| crystal | space group | method | result | measured |
|---|---|---|---|---|
| Lu | P63/mmc | r²SCAN | C33 103 GPa; C44 36.3 GPa; C66 33.0 GPa | C33 80.86 GPa (hcp, single crystal, 300 K), C44 26.8 GPa (single crystal), C66 27.1 GPa (hcp, single crystal, 300.1 K) |
| geikielite (MgTiO₃) | R3̄, rhombohedral | HSE | lattice parameter along the a axis 5.043 Å; unit-cell parameter c 13.871 Å | a = 5.054, c = 13.905 Å (geikielite, powder, 298 K, after cooling from 890 C, X-ray diffraction) |
| Ba2HgS5 | Pnma | revTPSS | average volume per atom 27.9 A^3/atom | volume 27.67 Å³/atom (293 K, diffraction) |
| Na2Zn3(SeO3)4 | C2/c | DFT-LDA | calculated E_gap 3.50 eV | - |
| NbSe3 | P21/m | revTPSS | polycrystalline shear modulus G 20.8 GPa; E_iso 50.0 GPa; isotropic Poisson's ratio 0.202; C11 25.7 GPa; C12 7.8 GPa; C13 14.1 GPa | Young's modulus 250 GPa (298 K, along chain axis, vibrating reed) |
| Cs-I | - | DFT-LDA | net magnetic moment μ 0.00 μB/atom | - |
| Tl₄CdI₆ | P4/mnc, tetragonal | HSEsol | calculated E_gap 2.50 eV | band gap 2.8 eV |
| C14 ScMn₂ | P6₃/mmc, hexagonal | vdW-DF3-opt2 | enthalpy of formation -0.20 eV per atom | - |
| CaB₆ | Pm3̄m, cubic | r2SCANh | calculated E_gap 0.38 eV | band gap 1.15 eV (cubic hexaboride, single crystal, ARPES combined with RIXS and x-ray absorption) |
| LiGaO₂ | Pna2₁, orthorhombic | HSE06+D3 | lattice parameter along the a axis 5.355 Å; unit cell dimension b 6.279 Å; unit-cell parameter c 4.951 Å | a = 5.406, b = 6.38, c = 5.013 Å (beta, orthorhombic, Pna2_1 setting, X-ray powder diffraction, on the paper's own axes) |
| FeSi-type OsSi | P2₁3, cubic | B3LYP | calculated direct band gap 1.52 eV | band gap 0.34 eV (cubic) |
| dhcp La | P63/mmc | vdW-DF3-opt2 | average volume per atom 34.8 A^3/atom | volume 37.42 Å³/atom (diffraction) |